Computed values

| Formula | Symmetry | Case | experimental value | Method | Remark | Result |
|---|---|---|---|---|---|---|
| K6MgO4 | P63mc | neutral K-on-Mg antisite, 44-atom cell | - | optB88-vdW | - | calculated largest gap near E_F 1.918 eV; calculated energy gap between occupied and unoccupied states 0.000 eV |
| HgCd2S3 | P3m1 | - | - | rev-vdW-DF2 | - | calculated largest gap near E_F 0.213 eV; calculated energy gap between occupied and unoccupied states 0.213 eV |
| sellaite (MgF2) | - | neutral interstitial H atom, 24-atom cell | undoped MgF2 (P42/mnm): optical gap = 11.8 eV (single crystal) | PBE | - | calculated largest gap near E_F 2.956 eV; calculated energy gap between occupied and unoccupied states 2.363 eV |
| Sn4S3Se5 | Cm | - | - | PBE+D3 | - | calculated largest gap near E_F 0.584 eV; calculated energy gap between occupied and unoccupied states 0.584 eV |
| RuLaSr2O6 | R-3 | neutral La-on-Sr antisite, 30-atom cell | - | PBEsol | not the ground state | calculated largest gap near E_F 1.605 eV; calculated energy gap between occupied and unoccupied states 0.000 eV |
| SnGeO4 | P2/c | - | - | LDA | - | calculated largest gap near E_F 1.449 eV; calculated energy gap between occupied and unoccupied states 1.449 eV |
| ZnCdSSe | P3m1 | neutral interstitial S, 36-atom cell | Cd0.5Zn0.5S0.5Se0.5 (wurtzite, P63mc): band gap = 2.43 eV (film, 300 K, optical transmission) | r2SCAN | - | calculated largest gap near E_F 1.231 eV; calculated energy gap between occupied and unoccupied states 1.231 eV |
| GaAl2As3 | Cm | In substituting for Al, 1 in 10 | - | HSE06@PBE | - | calculated largest gap near E_F 2.021 eV; calculated energy gap between occupied and unoccupied states 2.021 eV |
| Al2CdS4 | I41/amd | Zn dopant on a Cd site, 1 in 4 | undoped Al2CdS4 (tetragonal, I-4): band gap = 4.2 eV (approximate) | PBE0@PBE | - | calculated largest gap near E_F 4.171 eV; calculated energy gap between occupied and unoccupied states 4.171 eV |
| Sb2SSeI2 | P21/m | Ti dopant on a Sb site (3-fold site), 1 in 8 | - | PBE+D3(BJ) | - | calculated largest gap near E_F 0.950 eV; calculated energy gap between occupied and unoccupied states 0.051 eV |
| Ga4TeSe2S | P3m1 | Sb dopant on a Se site (site 1 of 2), 1 in 8 | - | HSE06 | doubtful | calculated largest gap near E_F 1.161 eV; total spin magnetic moment of the cell 0.000 μB; largest atomic spin magnetic moment 0.122 μB |
| Mg4SnSi3N8 | C2 | Ge substituting for Si (site 2 of 2), 1 in 6 | - | HSE06@PBE | - | calculated largest gap near E_F 3.933 eV; calculated energy gap between occupied and unoccupied states 3.933 eV |
| SnGe4SiN8 | C2/m | - | - | HSE06 | - | calculated largest gap near E_F 2.851 eV; calculated energy gap between occupied and unoccupied states 2.851 eV |
| Zn3MgO4 | P3m1 | neutral interstitial O, 32-atom cell | Zn3MgO4 (alloy, P63mc): band gap = 3.83 eV (film, optical absorption) | PBE0 | - | calculated largest gap near E_F 3.658 eV; calculated energy gap between occupied and unoccupied states 3.658 eV |
| AlGaAs2 | P1 | - | - | HSE06 | - | calculated largest gap near E_F 1.627 eV; calculated energy gap between occupied and unoccupied states 1.627 eV |
| ilmenite BiNaO3 | R-3 | Ag dopant on a Na site, 1 in 6 | undoped BiNaO3 (R-3): band gap = 2.6 eV | PBEsol | doubtful | calculated largest gap near E_F 0.679 eV |